Al3GaZn2Ta6 (C2) by r2SCAN meta-GGA → formation energy from the elements -0.20 eV per atom
AuPO4 (C2/c) by r²SCAN+D3(BJ)-ATM → ε(0) 5.8
Ca4Se3Te (I4/mmm) by ωB97X → calculated direct gap Eg,dir 7.139 eV
Pb2SnSTe2 (P3m1), +0.8% biaxial strain in the (0001) plane by DFT (PBEsol) (remark: without LO-TO splitting) → highest Γ-point phonon frequency 174 1/cm
Al2ZnPtLa (I4mm), on the lattice of SrPtZnAl2 by HSE06 hybrid DFT → calculated energy gap 0.00 eV
B1 SrO by r²SCAN+rVV10 → theoretical density 5.066 g/cc, mean nearest-neighbour (NN) spacing 2.570 angstrom, a-axis length 5.141 angstrom, average distance from Sr to its 4 nearest neighbors 2.570 angstrom; vs observed: density 4.99 g/cm³ (rock salt, 300 K, X-ray density), a = 5.14 Å (rock salt, 298 K)
ScPbO2F (P2_1/m) by HSE06 hybrid DFT → lowest ω_opt(Γ) (< 0 if imaginary) 62.69 1/cm
In2O3 (R-3) by DFT (PBEsol) (remark: without LO-TO splitting) → highest Γ-point phonon frequency 588 1/cm; vs observed: In2O3 (Ia-3): highest zone-centre phonon 636 cm⁻¹ (at 10 K, by Raman spectroscopy, on a single crystal)